compound; symmetry; theory; average volume per atom [Å³ per atom]; lab value
VBiO3; Pnma; r2SCAN; 12; -
TiTa2Mo6; P-31m, No. 162; r2SCAN; 16; -
ordered FeSi1.5Ge2.5As1.5P2.5; P1, No. 1; r2SCAN; 17; -
Sc2Ti2MoAl3; F222, No. 22; PET-OMAD-S (machine-learned potential); 17; -
GaTe; R-3m; HSE06+D3; 31; GaTe (C2/m): volume 29.94 Å³/atom (diffraction)
CaYSe2F; P4/nmm; PET-MAD-S 1.6 (machine-learned potential); 23; -
Zr2Nb2Ru; R3m, No. 160; PET-OMAD-S (machine-learned potential); 18; -
scheelite-type RbO4I; -; SevenNet-0 (machine-learned potential); 21; volume 19.04 Å³/atom (diffraction)
La5NO2SeS3; Cm, No. 8; SevenNet-0 (machine-learned potential); 23; -
Rh3Ni4; I4/mmm, No. 139; r2SCAN; 12; -
Rb2VCl4Br2; I4/mmm, No. 139; MACE-MPA-0 (machine-learned potential); 31; -
Ca4AgCuN2; Amm2, No. 38; PBEsol; 19; -
HfRhCuZn; F222, No. 22; r2SCAN; 15; -
LaLu3Te2SeS; Pm; r2SCAN; 26; -
ordered Hf0.5Zr0.5GeO4; Imm2, No. 44; PBEsol; 11; -
Pb2BiI; R-3m, No. 166; PBEsol; 36; -